Calculated properties

* C6H11NO2 (Pna21, No. 33), under 8 GPa pressure: rVV10 (remark: doubtful) reciprocal of the direction-averaged inverse hole effective mass 1.691 m₀
* Fe5Co2Ni (I4/mmm, No. 139), ε_biax = -1% in the (001) plane: BEEF-vdW electronic density of states near the Fermi level (within about 0.2 eV) 0.846 states/eV per atom, near-E_F spin polarization -65.44 %, maximum site-projected spin moment 2.706 μ_B
* Ba3Fe2GeO9 (P-3m1, No. 164), fixed Ba3Fe2SnO9 cell: PBEsol electronic density of states near the Fermi level (within about 0.4 eV) 0.228 states/eV per atom, near-E_F spin polarization 5.98 %, maximum site-projected spin moment 3.129 μ_B
* Li2MnCl4 (I-42m, No. 121), ε_biax = +0.8% in the (001) plane: LDA net spin moment 0.71 μ_B/atom
* ZrSn5N8 (R-3m, No. 166): PBE0 theoretical E_gap 2.45 eV
* C2H10BN (P21/c, No. 14), under 3 GPa pressure: rVV10 (remark: doubtful: two programs disagree under rVV10) reciprocal of the direction-averaged inverse hole effective mass 2.802 m₀
* Mn2Fe3Pt3 (R3m, No. 160): r²SCAN net spin moment 0.00 μ_B/atom
* Na2LiSbS4 (I-4), I-4 order with 100% unlike pairs: PBEsol lattice constant a 6.854 Å, c 7.972 Å, volumetric mass density 2.686 g/cm³, average nearest-neighbor distance 2.509 Å
* Ti6Nb3FeIr2 (Cmmm, No. 65): r²SCAN theoretical E_gap 0.00 eV
* PtHg8 (I4/mmm, No. 139): r2SCAN+SOC average volume per atom 21.8 A^3/atom
* Ga2TeS (P3m1, No. 156), P3m1 configuration, 17% heteroatomic pairs: r2SCAN+D3(BJ) average volume per atom 25.8 A^3/atom
* C18H12F4 (P-1), -1% uniaxial strain along [010]: r2SCAN+D3(BJ) average volume per atom 9.9 A^3/atom; vs measured: unstrained C18H12F4 (P-1): volume = 10.41 Å³/atom (183 K, diffraction)